DFT results

r2SCAN+D3(BJ) gives a F<sub>3</sub>KLi<sub>2</sub>(100) slab in I4/mmm (9.4 Å thick) a calculated band gap of 7.02 eV.
HSE06 gives an IrPtSi(110) slab in F-43m (6.0 Å thick) a calculated band gap of 0.00 eV.
HSEsol predicts that Pt5Ge in C2/m has a calculated band gap of 0.00 eV.
HSE06 gives CsCNSe in Pnma a calculated band gap of 4.82 eV.
PBEsol gives a CrB-type SiZr(100) slab (7.5 Å thick) a calculated band gap of 0.00 eV. In experiments on bulk SiZr (phase not stated), the band gap is 0 eV (metallic, no gap).
TM gives an AuSbSn(001) slab in P2<sub>1</sub>3 (6.6 Å thick) a calculated band gap of 0.00 eV.
HISS+SOC gives a BaO<sub>8</sub>SrW<sub>2</sub>(100) slab in I-4m2 (7.8 Å thick) a calculated band gap of 7.03 eV.
PBEsol gives the (010) surface of Ta2Ni2GeSi in Pmc21 (21.2 Å film) a calculated band gap of 0.00 eV.
HISS predicts that a B11 AuTi(100) slab (8.3 Å thick) has a calculated band gap of 0.00 eV.
MGGAC predicts that a thin film exposing the (0001) face of Sc<sub>3</sub>Zr (thickness of about 8 Å, with substitution of the outermost Sc by Lu) has a calculated band gap of 0.00 eV.
RS-DDH gives MgCu2I4 in I-42m a calculated band gap of 3.68 eV.
HSE06 gives a BaPt<sub>3</sub>(11-20) slab in R-3m (9.1 Å thick) a calculated band gap of 0.00 eV.
vdW-DF-cx gives a Pt<sub>4</sub>Ti(100) slab in Imma (7.9 Å thick) a calculated band gap of 0.00 eV.
vdW-DF-cx predicts that a CrHfP(001) slab in Pnma (7.5 Å thick) has a calculated band gap of 0.00 eV.
PBEsol gives an AcCFN<sub>2</sub>(010) slab in P2<sub>1</sub>/m (8.2 Å thick) a calculated band gap of 3.52 eV.
BLYP predicts that a CrW(001) slab in Imma (12.8 Å thick) has a calculated band gap of 0.00 eV.
HSE06 predicts that a thin film exposing the (110) face of Al<sub>5</sub>Cu (slab thickness ca. 9 Å, Miller indices {111} in the underlying cubic lattice, Ga substitution at the outermost Al positions) has a calculated band gap of 0.00 eV.
optB88-vdW gives Au<sub>4</sub>HfSc in C2/m a calculated band gap of 0.00 eV.
HISS gives a Br<sub>3</sub>ClPdTl<sub>2</sub>(010) slab in Amm2 (10.1 Å thick) a calculated band gap of 2.86 eV.
HSE06 gives a Cd<sub>3</sub>STe<sub>2</sub>(100) slab in Imm2 (11.1 Å thick) a calculated band gap of 2.18 eV.
HSE12s predicts that CoGe<sub>2</sub>Zr<sub>2</sub> in C2/m has a calculated band gap of 0.00 eV.
HSEsol gives Sc2Te3 in C2/m a calculated band gap of 0.58 eV.
HSE06 gives Ni<sub>2</sub>ScTi in P4/mmm a calculated band gap of 0.00 eV.
r2SCAN gives a Mo<sub>4</sub>Sc<sub>3</sub>(001) slab in I4/mmm (12.6 Å thick) a calculated band gap of 0.00 eV.
LDA predicts that an Al<sub>2</sub>MnV(110) slab in F-43m (4.1 Å thick) (remark: doubtful) has a calculated band gap of 0.00 eV.
r2SCAN gives a thin film exposing the (110) face of NbTaTi<sub>3</sub> (≈10-Å-thick layer, indices in the ordered crystal's lattice basis) a calculated band gap of 0.00 eV.
HSE06 gives Y2AuZn in Fm-3m a calculated band gap of 0.00 eV.
PBEsol gives a Cr<sub>2</sub>Rh<sub>5</sub>(001) slab in C2/c (13.5 Å thick) a calculated band gap of 0.00 eV.
MS-B86bl predicts that Zr4TiPt in Amm2 has a calculated band gap of 0.00 eV.
HSE06 gives Mg2Ag2BiSb in Imma a calculated band gap of 0.00 eV.
HSEsol gives SSeSn in P2/m a calculated band gap of 1.56 eV. Experimentally, SSeSn (alloy, P-3m1) has a band gap of 1.59 eV (nanostructure, diffuse reflectance).
HSE06 predicts that a thin film exposing the (10-10) face of AsBa<sub>3</sub>Na<sub>3</sub>Sb<sub>2</sub> (≈7-Å-thick layer, indices in the ordered crystal's lattice basis) has a calculated band gap of 0.72 eV.